First-principles data

LiGdZn2Ge2 (P63/mmc)
functional: DFT-r2SCAN
bulk modulus: 74 GPa

NaPd6Sn4 (P-6m2)
functional: DFT-r2SCAN
bulk modulus: 111 GPa

BaSBr (Immm)
functional: DFT-r2SCAN
bulk modulus: 24 GPa

YAgTe2 (C2/m)
functional: r²SCAN+rVV10
bulk modulus: 38 GPa

Mn3Al5 (P4/mmm)
functional: DFT-r2SCAN
bulk modulus: 111 GPa

ZrOs2 (P63/mmc)
functional: DFT-r2SCAN
bulk modulus: 280 GPa

RuGa3 (P42/mnm)
functional: r²SCAN+rVV10
bulk modulus: 127 GPa

TiNbGaC (P-3m1)
functional: DFT-r2SCAN
bulk modulus: 170 GPa

rock-salt thorium monoarsenide
functional: DFT-r2SCAN
bulk modulus: 106 GPa
experimental value: bulk modulus = 118 GPa (high-pressure X-ray diffraction)

MgZn4O5 (I4/m)
functional: r²SCAN+rVV10
bulk modulus: 192 GPa

ZrCuSn2 (P4/nmm)
functional: DFT-r2SCAN
bulk modulus: 101 GPa

Fe2CoAl8 (C2/m)
functional: DFT-r2SCAN
bulk modulus: 109 GPa

Nd3S2I5 (Pnma)
functional: r²SCAN+rVV10
bulk modulus: 34 GPa

TiRuO4 (Cmmm)
functional: DFT-r2SCAN
bulk modulus: 252 GPa

8H-Ba2CrTaO6
functional: DFT-r2SCAN
bulk modulus: 152 GPa

Ga2S3 (R-3c)
functional: r²SCAN+rVV10
bulk modulus: 101 GPa
experimental value: Ga2S3 (Cc): bulk modulus = 49 GPa (powder, high-pressure X-ray diffraction data of Lai et al.)